When Cs2Pt3S2Se2 [Fmm2] is calculated with SevenNet-l3i5 (machine-learned potential) (remark: without LO-TO splitting), the highest phonon wavenumber at q = 0 (without LO–TO splitting) is 305 cm-1.
We ran PBEsol on M'-O4TaY [P2/c] (-2.25% biaxial strain in the (001) plane) and found that its directionally averaged hole effective mass (harmonic mean) is 1.820 m_0, its ΔE vs. the undeformed cell is 12.00 meV atom⁻¹ and its mean biaxial stress (tension positive) is -7.019 GPa.
When NiRuSn8 [I-4c2] is calculated with SevenNet-0 (machine-learned potential), the ΔHf is -0.14 eV/atom.
In the lab, unstrained GeS (amorphous) shows a density of 3.31 g/cm³ (freshly precipitated powder). When GeS [R3m] (-2% biaxial strain in the (0001) plane) is calculated with rev-vdW-DF2, the a-axis lattice constant is 3.722 Å, the lattice constant c is 10.10 Å, the mass per unit volume is 4.305 g/cc, the mean nearest-neighbor separation is 2.528 Å, the shortest center-to-vertex distance in the Ge coordination polyhedron is 2.528 Å and the d_max from Ge to its first coordination shell is 2.528 Å.
We ran PBEsol on Hg2Se3Te3Zn4 [P3m1] (+6.75% shear strain between [11-20] and [0001]) (remark: without LO-TO splitting) and found that its highest phonon wavenumber at q = 0 (without LO–TO splitting) is 226 cm-1.
When Cd2Hg2Te5Zn [R3m] is calculated with r²SCAN, the directionally averaged hole effective mass (harmonic mean) is 0.088 m_0.
We ran HSE06@PBE on MoO6W [P21/m] and found that its calculated VBM–CBM gap is 2.63 eV.
When F7MnNa2Y [Imma] is calculated with PBE+U, the highest spin magnetic moment among all atomic sites is 4.660 Bohr magnetons.
We ran optB88-vdW on O4SiSn [C2] (at 4 GPa) and found that its calculated minimum direct energy gap is 2.991 eV.
We ran rVV10 on Ba2O6SnTi [P4mm] (on the lattice of Pb2TiSnO6) and found that its calculated minimum direct energy gap is 2.022 eV.
When PdNi2 [Immm] (+1.5% uniaxial strain along [001]) is calculated with AM05, the total magnetic moment per atom is 0.58 Bohr magnetons per atom.
We ran PET-OMAD-S (machine-learned potential) on HfSi4TaZr2 [Pmmm] and found that its V/N is 16.9 Å^3/atom.
We ran PBEsol on AlGaSb2 [R3m] (-4.5% uniaxial strain along [11-20]) (remark: doubtful: the gap is so narrow that the bands may be crossed or inverted) and found that its calculated minimum direct energy gap is 0.118 eV.
We ran MACE-MPA-0 (machine-learned potential) on MoIr [R-3m] and found that its modulus of rigidity (Hill average) is 139.3 GPa, its isotropic Young's modulus in the Voigt–Reuss–Hill (VRH) scheme is 362.1 GPa, its C11 is 484.9 GPa, its C12 is 212.3 GPa, its C13 is 189.4 GPa and its C33 is 553.5 GPa.
In the lab, unstrained Ga2O3 (C2/m) shows a volume of 10.44 Å³/atom (273 K, diffraction). When α-Ga2O3 (-2% biaxial strain in the (0001) plane) is calculated with GFN1-xTB (tight binding), the V/N is 10.2 Å^3/atom.
When Ag2MgS4Si [P1] is calculated with r2SCAN+D4 (remark: doubtful: it includes the strain energy of another functional's geometry), the E − E(I-4 ordering) is 27.39 meV atom⁻¹.
When As2In4NP [Pm] (+2.4% uniaxial strain along [010]) is calculated with PET-OMAD-S (machine-learned potential), the ΔE vs. the undeformed cell is 3.451 meV atom⁻¹ and the σ (uniaxial, tension positive) is 1.872 GPa.
As measured, Co (Fm-3m) has a volume of 11.13 Å³/atom (291 K, diffraction). When Co [Fm-3m] is calculated with r²SCAN, the V/N is 10.8 Å^3/atom.
Experimentally, MgO3Si (enstatite, Pbca) has a band gap of 8.8 eV (300 K, normal-incidence specular reflectance). When MgO3Si [C2/m] is calculated with HSE06@PBE, the calculated VBM–CBM gap is 6.50 eV.
When K2Se [Fm-3m] (on the lattice of K2Te) is calculated with LDA (VWN), the average electron effective mass is 0.30 m_0.
We ran PBEsol on As2In5P3 [Cm] (+1.2% uniaxial strain along [010]) and found that its ΔE vs. the undeformed cell is 1.011 meV atom⁻¹ and its σ (uniaxial, tension positive) is 0.990 GPa.
We ran r²SCAN on Mg2O6ScTa [P4/mmm] and found that its calculated VBM–CBM gap is 1.84 eV.
When a sheet of PbBr2 is calculated with PET-OMAD-S (machine-learned potential), the mean in-plane stiffness (2D Young's modulus) is 12.52 N/m.
We ran MACE-MPA-0 (machine-learned potential) on HoOs2Sn2 [I4/mmm] and found that its V/N is 21.6 Å^3/atom.